D024 Pt$_3$Ti, Co replacing Pt (site 2 of 2), 1 in 24 by PBEsol -> lattice constant a 5.503 Å, lattice constant c 8.958 Å, mean distance from the doped site to its 12 nearest neighbours 2.714 Å, change in volume per atom -0.948 %
Au$_2$Cu$_2$In$_5$Ni$_6$ (space group P3m1), Pt replacing Ni (site 2 of 6), 1 in 18 by r2SCAN -> lattice constant a 4.223 Å, lattice constant c 15.74 Å, mean distance from the doped site to its 11 nearest neighbours 2.666 Å, change in volume per atom 0.884 %
GaNbO$_4$ (space group Pnc2) by HSE06 -> lattice constant a 4.911 Å, lattice constant b 4.644 Å, lattice constant c 5.579 Å, density 5.915 g/cm³, mean distance to the nearest neighbour 1.907 Å, shortest distance between two atoms 1.870 Å
C$_3$GeSi (space group Cm) by r2SCAN -> lattice constant a 10.36 Å, lattice constant b 2.867 Å, lattice constant c 7.649 Å
CdS$_4$Sc$_2$ (space group Fd$\bar{3}$m), Sb replacing S, 12.5% Sb by r2SCAN -> lattice constant a 10.95 Å, mean distance from the doped site to its 4 nearest neighbours 2.843 Å, change in volume per atom 4.471 %
Al$_9$Pd$_{13}$ (space group P$\bar{3}$m1), Sn replacing Al (site 1 of 3), 1 in 18 by r2SCAN -> lattice constant a 8.388 Å, lattice constant c 5.421 Å, mean distance from the doped site to its 8 nearest neighbours 2.720 Å, change in volume per atom 1.024 %
Al$_3$Cu$_2$ (space group P$\bar{3}$m1) by r2SCAN -> lattice constant a 4.102 Å, lattice constant c 4.995 Å; vs expt.: a = 4.106, c = 5.094 Å (τ3)
ordered Hf$_{0.625}$Ti$_{0.375}$C (space group Cm), Cl replacing C (site 4 of 8), 1 in 24 by r2SCAN -> lattice constant a 5.603 Å, lattice constant b 3.234 Å, lattice constant c 21.01 Å, mean distance from the doped site to its 6 nearest neighbours 2.523 Å, change in volume per atom 1.882 %
ordered Hf$_{0.5}$Zr$_{0.5}$As$_{0.5}$P$_{0.5}$ (space group P6$_3$mc), Na replacing Zr, 1 in 8 by r2SCAN -> lattice constant a 3.746 Å, lattice constant c 12.69 Å, mean distance from the doped site to its 6 nearest neighbours 2.737 Å, change in volume per atom 0.987 %
C$_3$Cr$_2$Y$_2$ (space group C2/m), P replacing C (3-fold site), 1 in 12 by r2SCAN -> lattice constant a 10.38 Å, lattice constant b 3.444 Å, lattice constant c 5.631 Å, mean distance from the doped site to its 3 nearest neighbours 2.213 Å, change in volume per atom 3.314 %
Na3SbCo2O6 (space group C2/m) by r2SCAN -> lattice constant a 5.445 Å, lattice constant b 8.993 Å, lattice constant c 5.615 Å, density 5.143 g/cm³, β of the conventional cell 108.2 °, shortest distance between two atoms 1.998 Å; vs expt.: a = 5.356, b = 9.27, c = 5.649 Å (295 K, powder X-ray diffraction, on the paper's own axes)
Cs$_2$F$_6$NaTl (space group Fm$\bar{3}$m) by r2SCAN -> lattice constant a 8.992 Å; vs expt.: a = 8.995 Å (quoted from Schneider and Hoppe's 1970 synthesis paper)